First-principles data

DFT-r2SCAN gives Yb2Cu3Zn8Al6 (space group R-3m) an average volume per atom of 15.5 Å^3/atom. r2SCANh predicts that wolframite-type magnesium tungstate (space group #13) has an average volume per atom of 10.8 Å^3/atom. Measurements on it find a volume of 11.00 Å³/atom (diffraction). DFT-r2SCAN gives X2-Lu2SiO5 (space group C2/c) an average volume per atom of 12.8 Å^3/atom. Experiment gives it a volume of 12.84 Å³/atom (293 K, diffraction). DFT-r2SCAN gives BaZr4(PO4)6 (space group #148) an average volume per atom of 15.0 Å^3/atom. Measurements on it find a volume of 14.77 Å³/atom (diffraction). PBE0 gives HZO (space group #51) an average volume per atom of 14.1 Å^3/atom. DFT-r2SCAN gives germanium arsenide (space group #63) an average volume per atom of 21.4 Å^3/atom. DFT-PBEsol predicts that TiNiSb2 (space group #164) has an average volume per atom of 18.8 Å^3/atom. vdW-DF3-opt2 predicts that Pt2TeSe2 (space group #166) has an average volume per atom of 21.5 Å^3/atom. DFT-r2SCAN predicts that Li2ScTiB6 (space group #156) has an average volume per atom of 10.2 Å^3/atom. r2SCAN+rVV10 gives CsSbAs (space group #69) an average volume per atom of 45.4 Å^3/atom. DFT-HSE06 predicts that magnesium cyanamide (space group #166) has an average volume per atom of 10.9 Å^3/atom. DFT-r2SCAN gives NbNF (space group #123) an average volume per atom of 12.1 Å^3/atom.